First-principles data

r2SCAN, with independent particles predicts that orthorhombic Ti₃CBi (Cmcm, #63) has a film's extinction coefficient k at 193 nm of 2.44, a film's refractive index n at 193 nm of 1.46 and a thickness for an optical density of 3 at 193 nm of 44 nm.
DFT-r2SCAN gives tetragonal PbRh₂Th₂ (P4/mbm, #127) a net moment of 0.00 μB per atom.
AMSET without the carriers' screening of phonons (r2SCAN's bands fitted to HSE06's, with spin-orbit coupling) gives tetragonal ordered CuGa₀.₅Al₀.₅Se₂ (I4̄, #82) a share of polar phonons in the pure crystal's scattering of electrons at 600 K of 94 %, a ratio of the best axis's peak power factor with electrons at 600 K by AMSET to the worst axis's at that doping of 1.0, a peak power factor with electrons at 600 K by AMSET along the best axis of 7.3 μW/(cm K²), a conductivity with 10¹⁹ electrons per cm³ at 600 K by AMSET of 266 S/cm and a mobility with 10¹⁹ electrons per cm³ at 600 K by AMSET of 166 cm²/(V s).
PET-MAD, in a cluster expansion on structures that the potential relaxed and DFT didn't predicts that orthorhombic BeHg₂Te₃ (Cmc2₁, #36) (pair: Be Hg) has a disordering temperature by a learned potential's cluster expansion of 950 K, a temperature of full disorder by a learned potential's cluster expansion of 970 K, a share of antisites at 1000 K by a learned potential's cluster expansion of 66.5 % and an ordering energy by a learned potential's cluster expansion of 31 meV per atom.
HSE06+D3 gives Cu2BeSiTe4 (I-4) a calculated least direct gap of 1.89 eV, a calculated band gap with spin-orbit coupling of 1.28 eV, a density of 5.86 g/cm³ and an energy above competing phases of -15 meV/atom.
r2SCAN+rVV10 predicts that tetragonal CuDyOSe (P4/nmm, #129) has a bulk modulus of 98 GPa.
Boltzmann equation in r2SCAN predicts that monoclinic FeAs₄ (C2/m, #12) has a share of the lattice thermal conductivity that is tunnelling between modes at 300 K by the Boltzmann equation in r2SCAN of 0.18 %, a ratio of the best direction's lattice thermal conductivity to the worst's at 300 K by the Boltzmann equation in r2SCAN of 1.41, a lattice thermal conductivity in its worst direction at 300 K by the Boltzmann equation in r2SCAN of 20.56 W/(m K), a mean width of the phonons, as a share of their frequency, at 300 K by the Boltzmann equation in r2SCAN of 0.31 % and a mean lattice thermal conductivity in r2SCAN at 300 K of 25.2 W/(m K).
DFT-r2SCAN predicts that orthorhombic Ga₄Ag₄Ca₃ (Immm, #71) (no spin) has an energy of formation of -0.37 eV per atom.
DFT-r2SCAN predicts that TiCr3Al2C2 (P3m1) has a volume of 11.9 Å³ per atom.
DFT-r2SCAN predicts that the (2-1-13) surface of Sc8ZrN6 (R-3) has a surface energy of 1.68 J/m².
r2SCAN+rVV10 gives the tetragonal UNa₄O₅ (110) surface (I4/m, #87) an ionization potential of 4.47 eV.
Boltzmann equation in r2SCAN+U gives triclinic V₄LiO₁₀ (P1, #1) (remark: without scattering by spins) a ratio of the best direction's lattice thermal conductivity to the worst's at 300 K by the Boltzmann equation in r2SCAN+U of 3.20, a lattice thermal conductivity in its worst direction at 300 K by the Boltzmann equation in r2SCAN+U of 0.71 W/(m K), a mean lattice thermal conductivity at 300 K by the Boltzmann equation in r2SCAN+U of 1.58 W/(m K) and a mean lattice thermal conductivity in r2SCAN+U at 300 K in grains of 50 nm of 1.3 W/(m K).
DD-r2SCANH gives trigonal Mg₂CaN₂ (P3̄m1, #164) a calculated band gap of 3.98 eV. In experiments on it, the band gap is 3.2 eV (trigonal P-3m1, powder, 300 K, diffuse reflectance).
DFT-HSE06 gives triclinic CuGd₃O₆ (P1̄, #2) (temperature: 300) (remark: without scattering by spins) a lattice thermal conductivity in its best direction at 300 K by the Boltzmann equation in HSE06 of 4.08 W/(m K), a mean lattice thermal conductivity with one isotope of each element at 300 K by the Boltzmann equation in HSE06 of 3.70 W/(m K), a lattice thermal conductivity along a at 300 K by the Boltzmann equation in HSE06 of 4.03 W/(m K), a lattice thermal conductivity along b at 300 K by the Boltzmann equation in HSE06 of 3.87 W/(m K) and a lattice thermal conductivity along c at 300 K by the Boltzmann equation in HSE06 of 3.10 W/(m K).
r2SCAN+DMFT at 600 K with a fixed double counting, paramagnetic, with an assumed rate for phonons predicts that FeB-type MnB (Pnma) has a resistivity at 600 K by DMFT of 89 μΩ cm.
r2SCAN+rVV10 predicts that the tetragonal Pb₄KS₅ (310) surface (I4/m, #87) has a surface energy of 0.34 J/m².
DFT-r2SCAN predicts that LaRh2Ge2 (I4/mmm) has a shear modulus of 70 GPa and a Young's modulus of 176 GPa.
phonons alone in r2SCAN, at 300 K gives Pt3Bi2Se2 (C2/m) a mean free path of electrons at 300 K in r2SCAN of 4.1 nm.
DFT-r2SCAN predicts that trigonal IrKSe₂ (P3̄m1, #164) has an energy of formation of -0.77 eV per atom.
DFT-r2SCAN predicts that tetragonal Ti₂HfO₆ (P4₂/mnm, #136) has a volume of 11.1 Å³ per atom.
r2SCAN, with PBEsol+U's ε∞ gives orthorhombic Mo₄Gd₄O₁₁ (Pbam, #55) a highest vibration at Γ, with the longitudinal shift of 699 cm⁻¹.
DFT-r2SCAN predicts that the cubic PbLi₃ (331) surface (Fm3̄m, #225) (remark: perhaps lowered by a distortion) has a surface energy of 0.62 J/m².
Boltzmann equation in r2SCAN predicts that monoclinic BeZnGe₂N₄ (Pc, #7) (temperature: 300) has a mean lattice thermal conductivity in r2SCAN at 300 K of 43.05 W/(m K), a lattice thermal conductivity in its worst direction at 300 K by the Boltzmann equation in r2SCAN of 40.41 W/(m K), a ratio of the best direction's lattice thermal conductivity to the worst's at 300 K by the Boltzmann equation in r2SCAN of 1.12, a mean width of the phonons, as a share of their frequency, in r2SCAN at 300 K of 0.4 % and a share of the lattice thermal conductivity that is tunnelling between modes at 300 K by the Boltzmann equation in r2SCAN of 0.35 %.
r2SCAN+rVV10 gives hexagonal V₅Ge₃ (P6₃/mcm, #193) (remark: the magnetic order is undecided) a net moment of 0.19 μB per atom.